First-principles data

MgAgAs-type LuAuSn
functional: DFT-r2SCAN
B/G: 1.92
longitudinal wave speed c<sub>L</sub>: 3.78 km/s
speed of sound (transverse waves): 2.10 km/s
Debye velocity: 2.34 km/s
Debye characteristic temperature: 241 K
κ<sub>ph</sub>,min: 0.53 W/m-K
experiment: mean speed of sound 2.217 km/s (polycrystal)